Simulation summary

Q: What does vdW-DF2 give for Ti<sub>3</sub>HfSi<sub>4</sub> in Pmmm, no. 47 (under biaxial strain of +4.5% in the (001) plane)?
A: The density of electronic states g(E) within roughly 0.2 eV on either side of the Fermi level is 0.597 states/eV per atom.

Q: What does PW91 give for CuNi in C2/m, no. 12 (+3.6% [001]/[010] shear strain)?
A: The density of electronic states g(E) within roughly 0.2 eV on either side of the Fermi level is 1.082 states/eV per atom, the mean Fermi velocity ⟨v<sub>F</sub>⟩ is 2.376 10⁵ m/s, the spin polarization ratio near the Fermi energy is -42.36 % and the largest single-site spin moment (m<sub>max</sub>) is 0.221 μ_B.

Task: estimate the r2SCAN meta-GGA result for SbSe<sub>3</sub> in P4/mmm, no. 123.
Answer: density of electronic states g(E) within roughly 0.2 eV on either side of the Fermi level 0.554 states/eV per atom

Task: estimate the DFT (PBEsol) result for PdCoFe<sub>2</sub> in P4/mmm, no. 123 (under biaxial strain of -1% in the (001) plane).
Answer: density of electronic states g(E) within roughly 0.2 eV on either side of the Fermi level 0.779 states/eV per atom, mean Fermi velocity ⟨v<sub>F</sub>⟩ 3.279 10⁵ m/s, spin polarization ratio near the Fermi energy -59.77 %, largest single-site spin moment (m<sub>max</sub>) 2.781 μ_B, strain energy per atom 1.942 meV atom⁻¹ and average in-plane stress (σ<sub>xx</sub> + σ<sub>yy</sub>)/2 (tensile > 0) -2.077 GPa

Q: What does PBE+D3 give for In4Sn3Pb in I-42m?
A: The density of electronic states g(E) within roughly 0.2 eV on either side of the Fermi level is 0.523 states/eV per atom.

Q: What does r2SCAN meta-GGA give for AuCs<sub>2</sub>AsI<sub>6</sub> in P4/mmm, no. 123 (keeping the Cs<sub>2</sub>AuSbI<sub>6</sub> lattice) (remark: doubtful)?
A: The density of electronic states g(E) within roughly 0.2 eV on either side of the Fermi level is 0.282 states/eV per atom.

Task: estimate the DFT (PBEsol) result for AlAgAu<sub>4</sub>La<sub>2</sub> in R-3m, no. 166.
Answer: density of electronic states g(E) within roughly 0.2 eV on either side of the Fermi level 0.507 states/eV per atom

Task: estimate the revTPSS result for cubic perovskite SrNbO3 in Pm-3m (+2% uniaxial strain along [001]).
Answer: density of electronic states g(E) within roughly 0.2 eV on either side of the Fermi level 0.238 states/eV per atom

Q: What does r²SCAN+rVV10 give for WNbS<sub>2</sub>Se<sub>2</sub> in Cm, no. 8?
A: The density of electronic states g(E) within roughly 0.2 eV on either side of the Fermi level is 0.458 states/eV per atom.

Q: What does vdW-DF give for face-centered cubic silver (at 7.5 GPa)?
A: The density of electronic states g(E) within roughly 0.2 eV on either side of the Fermi level is 0.264 states/eV per atom, the mean Fermi velocity ⟨v<sub>F</sub>⟩ is 14.43 10⁵ m/s, the direction-averaged ω<sub>p</sub> is 9.209 eV and the orientation-averaged ρλ product is 8.615 10⁻¹⁶ Ω m².
When Ag (Fm-3m) at ambient pressure is measured, the plasma energy is 9.01 eV (Drude fit by eye to infrared optical constants).

Q: What does DFT (PBEsol) give for TiTa<sub>2</sub>C<sub>3</sub> in P-3m1, no. 164 (+3% axial strain in the [0001] direction)?
A: The density of electronic states g(E) within roughly 0.2 eV on either side of the Fermi level is 0.316 states/eV per atom, the strain energy per atom is 13.46 meV atom⁻¹ and the uniaxial stress σ (positive in tension) is 13.25 GPa.

Q: What does DFT (PBE) give for Mn3FePd3Ni in Imm2 (-3% uniaxial strain along [100]) (remark: not the ground state)?
A: The density of electronic states g(E) within roughly 0.2 eV on either side of the Fermi level is 0.746 states/eV per atom, the spin polarization ratio near the Fermi energy is -62.33 % and the largest single-site spin moment (m<sub>max</sub>) is 3.683 μ_B.

Task: estimate the DFT (PBE) result for Sn<sub>2</sub>Mn<sub>3</sub>Ti<sub>3</sub> in P-6m2, no. 187.
Answer: density of electronic states g(E) within roughly 0.2 eV on either side of the Fermi level 1.038 states/eV per atom, spin polarization ratio near the Fermi energy -23.50 % and largest single-site spin moment (m<sub>max</sub>) 1.908 μ_B

Task: estimate the AM05 result for ThRu3Si2 in P6/mmm (+3% biaxial strain in the (11-20) plane).
Answer: density of electronic states g(E) within roughly 0.2 eV on either side of the Fermi level 0.753 states/eV per atom

Q: What does MS2 give for Nb<sub>2</sub>ScNaO<sub>6</sub> in P4/mmm, no. 123?
A: The density of electronic states g(E) within roughly 0.2 eV on either side of the Fermi level is 0.503 states/eV per atom.

Task: estimate the DFT (PBEsol) result for Al<sub>4</sub>NiPtCu<sub>2</sub> in P4/mmm, no. 123.
Answer: density of electronic states g(E) within roughly 0.2 eV on either side of the Fermi level 0.230 states/eV per atom

Q: What does RPBE give for Ni<sub>6</sub>PtFe in P4/mmm, no. 123?
A: The density of electronic states g(E) within roughly 0.2 eV on either side of the Fermi level is 1.211 states/eV per atom, the spin polarization ratio near the Fermi energy is -65.23 % and the largest single-site spin moment (m<sub>max</sub>) is 2.840 μ_B.

Task: estimate the WC result for Ni<sub>2</sub>Pt<sub>2</sub>SiGe<sub>3</sub> in Pm, no. 6.
Answer: density of electronic states g(E) within roughly 0.2 eV on either side of the Fermi level 0.337 states/eV per atom

Task: estimate the DFT (PBEsol) result for NiPtCoFe in Pmmm, no. 47 ((001) in-plane biaxial strain of +2%, no out-of-plane cell relaxation).
Answer: density of electronic states g(E) within roughly 0.2 eV on either side of the Fermi level 0.762 states/eV per atom, spin polarization ratio near the Fermi energy -51.37 %, largest single-site spin moment (m<sub>max</sub>) 2.872 μ_B, strain energy per atom 14.43 meV atom⁻¹ and average in-plane stress (σ<sub>xx</sub> + σ<sub>yy</sub>)/2 (tensile > 0) 9.581 GPa

Q: What does rSCAN give for PtReS2Se2 in P3m1?
A: The density of electronic states g(E) within roughly 0.2 eV on either side of the Fermi level is 0.781 states/eV per atom.

Q: What does DFT (PBEsol) give for bcc tantalum?
A: The density of electronic states g(E) within roughly 0.2 eV on either side of the Fermi level is 1.309 states/eV per atom and the mean Fermi velocity ⟨v<sub>F</sub>⟩ is 6.095 10⁵ m/s.

Q: What does PW91 give for CuS (copper(II) sulfide) in P4<sub>2</sub>/mmc, no. 131?
A: The density of electronic states g(E) within roughly 0.2 eV on either side of the Fermi level is 0.385 states/eV per atom and the mean Fermi velocity ⟨v<sub>F</sub>⟩ is 6.289 10⁵ m/s.

Task: estimate the r2SCAN meta-GGA result for LiCaAgAl in F-43m.
Answer: density of electronic states g(E) within roughly 0.2 eV on either side of the Fermi level 0.514 states/eV per atom and mean Fermi velocity ⟨v<sub>F</sub>⟩ 5.076 10⁵ m/s

Q: What does PW91 give for TaNbAsP in Imm2 (-2.4% biaxial strain in the (010) plane)?
A: The density of electronic states g(E) within roughly 0.2 eV on either side of the Fermi level is 0.141 states/eV per atom.